Simulation summary

According to PBEsol0, LiFeF₆ (space group R3̄) (+3.6% shear strain between [0001] and [11-20]) has a lowest ω_opt(Γ) (< 0 if imaginary) of 80.80 cm-1.
Measurements on RuBr3 (BiI3-type honeycomb, R-3) find an ordered moment of 0.74 μB (for Ru, 3 K, neutron powder diffraction). According to r2SCAN, RuBr₃ (space group C2/m) has a maximum site-projected spin moment of 0.791 Bohr magnetons.
According to r2SCANh, WMo₃Se₈ (space group P6̄m2) (-0.75% uniaxial strain along [11-20]) has a calculated smallest direct gap of 1.784 eV.
According to r2SCAN, Zn₂SSe (space group Pmc2₁) has a unit-cell edge length a of 3.903 angstrom, a unit-cell parameter b of 6.758 angstrom, a lattice parameter c of 6.406 angstrom, a crystallographic density D_x of 4.752 g/cm^3 and an average nearest-neighbor distance of 2.366 angstrom.
According to EAM (force field), Ti2CuAl3 (space group R-3m) (+1.5% biaxial strain in the (11-20) plane) (remark: doubtful: it relaxed to a cell whose proportions differ from the given one's by over 8%) has a lowest ω_opt(Γ) (< 0 if imaginary) of -56.05 cm-1.
According to r2SCAN, Pb4SeTe3 (space group P4/mmm) has a formation energy of -0.53 eV atom⁻¹.
At the HSE06 level, CaTi₂O₅ (space group C2) (remark: doubtful: the cell isn't fully relaxed) shows a calculated smallest direct gap of 4.457 eV.
According to r2SCAN, L12 Pt3Ni (space group Pm-3m) has a unit-cell edge length a of 3.852 angstrom, a crystallographic density D_x of 18.70 g/cm^3, an average nearest-neighbor distance of 2.724 angstrom and a Pt–neighbour distance averaged over the 12 closest atoms of 2.724 angstrom.
At the MACE-MPA-0 (machine-learned potential) level, Hf₃ZrSb₂ (space group C2/m) shows a cell volume per atom of 22.2 A^3/atom.
At the PBEsol level, Ba₄BiAsO₈ (space group Cmmm) shows a lowest ω_opt(Γ) (< 0 if imaginary) of -56.32 cm-1, a mean high-frequency relative permittivity of 5.173 and a mean long-wavelength refractive index of 2.274.
According to r2SCAN, SrMgPdGe₂ (space group I4̄m2) (+3% shear strain between [100] and [001]) has a D(E) averaged from about 0.2 eV below to about 0.2 eV above E_F of 0.309 states/eV per atom, an energy difference ΔE with respect to the unstrained lattice of 3.039 meV/atom and a shearing stress of 1.541 GPa.
According to PBEsol, IrSn₂ (space group Fm3̄m) has a formation energy of -0.31 eV atom⁻¹.
Experimentally, AlN (F-43m) has a static permittivity of 8.07 (film, from the ellipsometric dielectric function). According to r2SCAN+D4, zinc blende AlN has a static ε_r of 8.0.
According to HISS+SOC, MgZn3Se4 (space group P-43m) (remark: without LO-TO splitting) has an ω_max(Γ) of 304 cm-1.
At the r2SCAN level, Ti₅MoCo₄ (space group P4/mmm) (+0.75% biaxial strain in the (110) plane) shows a D(E) averaged from about 0.2 eV below to about 0.2 eV above E_F of 0.999 states/eV per atom, an energy difference ΔE with respect to the unstrained lattice of 1.237 meV/atom and a mean biaxial stress (tension positive) of 1.881 GPa.
According to BLYP, NiCu (space group I41/amd) (on the lattice of AuCu) has a D(E) averaged from about 0.2 eV below to about 0.2 eV above E_F of 1.658 states/eV per atom, a mean Fermi velocity ⟨v_F⟩ of 1.725 10⁵ m/s, a spin polarization around the Fermi energy of -73.25 % and a maximum site-projected spin moment of 0.514 Bohr magnetons.
According to PBEsol, Cu2AgZn (space group P4/mmm) has a D(E) averaged from about 0.2 eV below to about 0.2 eV above E_F of 0.279 states/eV per atom, a mean Fermi velocity ⟨v_F⟩ of 10.43 10⁵ m/s, an unscreened plasma energy averaged over polarisation directions of 8.740 eV, an intraband plasma frequency ω_p (E ∥ c) of 8.341 eV and a ρλ along the c-axis of 8.652 10⁻¹⁶ Ω m².
At the PET-MAD-S 1.6 (machine-learned potential) level, AgAuAl₂O₄ (space group P6̄m2) (at 2.5 GPa) shows a cell volume per atom of 10.9 A^3/atom.
At the LAK level, FeCoS2 (space group P-4m2) shows a D(E) averaged from about 0.2 eV below to about 0.2 eV above E_F of 0.357 states/eV per atom and a mean Fermi velocity ⟨v_F⟩ of 4.355 10⁵ m/s.
According to HISS, NbV2Si6 (space group C222) has a cell volume per atom of 12.9 A^3/atom.
At the v2-sregTM level, PbSi3CGe3 (space group Amm2) (+2.25% biaxial strain in the (010) plane, other dimensions held) shows a D(E) averaged from about 0.2 eV below to about 0.2 eV above E_F of 0.260 states/eV per atom.
Experiment gives Si0.5Ge0.5 (alloy, amorphous) an optical gap of 1.43 eV (film, hydrogenated a-Si,Ge:H, about 50 at.% Ge, magnetron sputtered, Tauc plot). According to PBEsol, SiGe (space group Amm2) has a calculated band gap of 0.35 eV.
At the HSE06 level, BaSrCoNiO₆ (space group F4̄3m) (remark: doubtful) shows a cell volume per atom of 11.4 A^3/atom.
According to MS1, perovskite LiNiH₃ has a cell volume per atom of 6.7 A^3/atom.